Calculated properties

| Crystal | Symmetry | Case | Theory | Remark | Result | experimental value |
|---|---|---|---|---|---|---|
| cubic PtAg3 | #221 | (001) plane strained biaxially by +2.25%, remaining dimensions unchanged | r²SCAN | - | N(E) within ~0.2 eV of EF 0.281 states/eV per atom; average vF 10.02 10⁵ m/s; strain-induced change in total energy 14.10 meV per atom; ⟨σ∥⟩ (tension positive) 5.664 GPa | - |
| trigonal Sc3YIn2Ga3N9 | #157 | uniaxial [1-100] strain of -3%, laterally clamped | GGA-PBEsol | - | electron band mass 0.53 m0 | - |
| cubic Sc3TlN | #221 | - | MACE-MPA-0 (machine-learned potential) | - | enthalpy of formation -1.1 eV atom⁻¹ | - |
| tetragonal Na3HI2 | #123 | - | PBE+D3 | - | enthalpy of formation -1.0 eV atom⁻¹ | - |
| monoclinic IrNi3Si4 | #6 | (100) plane strained biaxially by +2% | GGA-PBE | - | average volume per atom 13 Å³ per atom | - |
| rhombohedral Ti3Nb2N5 | #166 | - | r2SCAN+rVV10 | - | N(E) within ~0.2 eV of EF 0.390 states/eV per atom | - |
| monoclinic Li2TiO3 | #15 | - | rigid-ion Morse (force field) | - | average volume per atom 9 Å³ per atom | - |
| half-Heusler MgNiBi | #216 | 3 GPa | r²SCAN | - | average volume per atom 19 Å³ per atom | - |
| LaAlTa2S8 | Cm | - | GGA-PBE | - | enthalpy of formation -1.1 eV atom⁻¹ | - |
| cubic TiNbCu4 | #216 | (001) plane strained biaxially by +3%, remaining dimensions unchanged | PW91 | - | computed electronic band gap 0.0 eV | - |
| monoclinic Li4InVO6 | #8 | - | GGA-PBEsol | doubtful | direction-averaged hole mass mh (harmonic mean) 2.326 m0 | - |
| Sn4GeSe10 | P-3m1 | -1.2% uniaxial strain along [1-100] | PBE+D3(BJ) | - | strain-induced change in total energy 1.059 meV per atom; tension-positive uniaxial stress -1.107 GPa | - |
| open-framework Si (Si24) | #63 | - | LDA | - | Voigt–Reuss–Hill shear modulus 46.22 GPa; E_Hill 116.7 GPa; total energy with respect to the diamond structure 103.3 meV per atom; νH 0.263; estimated Vickers hardness (empirical correlation) 6.980 GPa | Si (Fd-3m): shear modulus 65.97 GPa (298 K, quasi-isotropic), Young's modulus 169 GPa (along cantilever length), Poisson's ratio 0.28 (298 K), microindentation hardness 1150 kgf/mm² |
| Ca4BiSbO | I4mm | - | GGA-PBEsol | - | mass density 4.744 g/cm3; average nearest-neighbor distance 2.684 Å; unit-cell parameter a 4.658 Å; c 16.36 Å; mean distance between the bismuth site and the 9 closest atoms 3.308 Å | - |
| rhombohedral ordered In0.25Ga0.75P | #160 | - | GGA-PBEsol | without LO-TO splitting | highest optical phonon frequency at Γ 378 cm^-1 | - |
| ordered SnS0.5Te0.5 | - | nanosheet, biaxial strain ε∥ = +2% | GGA-PBE | - | softest optical mode frequency at q = 0 (negative if unstable) -106.2 cm^-1 | - |
| SnGeSb4Se8 | R-3m | - | rVV10 | - | average volume per atom 28 Å³ per atom | - |
| TiCrSe2 | P-3m1 | - | PET-OMat-S (machine-learned potential) | - | softest optical mode frequency at q = 0 (negative if unstable) 158.8 cm^-1 | - |
| tetragonal Ba2HfVO6 | #123 | - | SevenNet-l3i5 (machine-learned potential) | - | incompressibility 152 GPa | - |
| orthorhombic ordered Ta0.5Nb0.5WS4 | #65 | - | LDA | - | computed electronic band gap 0.0 eV | - |
| cubic ordered AlAs0.75P0.25 | #215 | - | GGA-PBEsol | - | Voigt–Reuss–Hill shear modulus 39.51 GPa; E_Hill 100.3 GPa; elastic tensor component C11 108.0 GPa; elastic tensor component C12 54.56 GPa; elastic tensor component C44 51.37 GPa | - |
| trigonal GaAl5P3As3 | #156 | - | GGA-PBEsol | - | transverse wave speed cT in a polycrystalline solid 3.534 km s⁻¹; Debye temperature (elastic) 420.5 K | - |
| monoclinic Mg2HgIn2Sn | #6 | - | MACE-MPA-0 (machine-learned potential) | - | Voigt–Reuss–Hill shear modulus 6.32 GPa; E_Hill 17.97 GPa; νH 0.421; longitudinal sound velocity vl (polycrystalline) 2.623 km s⁻¹; transverse wave speed cT in a polycrystalline solid 0.970 km s⁻¹; Debye temperature (elastic) 112.7 K | - |
| trigonal Pb2CdSe3 | #164 | - | WC | - | direction-averaged hole mass mh (harmonic mean) 0.358 m0 | - |
| hexagonal close-packed Ni | - | (0001) plane strained biaxially by +1.5% | GGA-PBE | - | computed electronic band gap 0.0 eV | unstrained Ni (Fm-3m): band gap 0 eV (a metal, no gap) |
| trigonal Ba2SrSi6 | #164 | (10-10) plane strained biaxially by +0.75% | GGA-PBEsol | - | c 15.55 Å; mass density 4.037 g/cm3; average nearest-neighbor distance 2.688 Å; minimum first-shell distance around Sr 3.155 Å; first-shell Sr bond distance (max.) 3.160 Å; strain component in the direction normal to (10-10) -0.506 % | - |
| orthorhombic ordered Ba0.5Sr0.5ZrO3 | #63 | (001) plane strained biaxially by -0.8% | HSE06@PBE | - | computed electronic band gap 5.2 eV | - |
| trigonal Al3As2Sb | #156 | - | r²SCAN | - | softest optical mode frequency at q = 0 (negative if unstable) 57.39 cm^-1 | - |
| FePt2Ni | P4/mmm | - | GGA-PBE | - | degree of spin polarisation around EF -53.94 %; largest single-site spin moment (m_max) 3.178 Bohr magnetons; unscreened plasma energy averaged over polarisation directions 5.917 eV; unscreened plasma energy in the basal plane 6.062 eV; c-axis unscreened plasma energy 5.614 eV; bulk resistivity × MFP, directional mean 8.502 10⁻¹⁶ Ω m² | - |
| orthorhombic Cu2MnGeS4 | - | - | GGA-PBE | - | largest single-site spin moment (m_max) 4.151 Bohr magnetons | ordered moment 4.3 μB (for Mn, neutron diffraction) |
| trigonal Te | - | (10-10) plane strained biaxially by +1.5%, remaining dimensions unchanged | SevenNet-0+D3(BJ) (machine-learned potential) | doubtful | softest optical mode frequency at q = 0 (negative if unstable) 21.24 cm^-1 | - |
| orthorhombic TiPtSi | #62 | using the TiCoSi cell parameters | GGA-PBEsol | - | average nearest-neighbor distance 2.317 Å; mean distance between the platinum site and the 4 closest atoms 2.321 Å | - |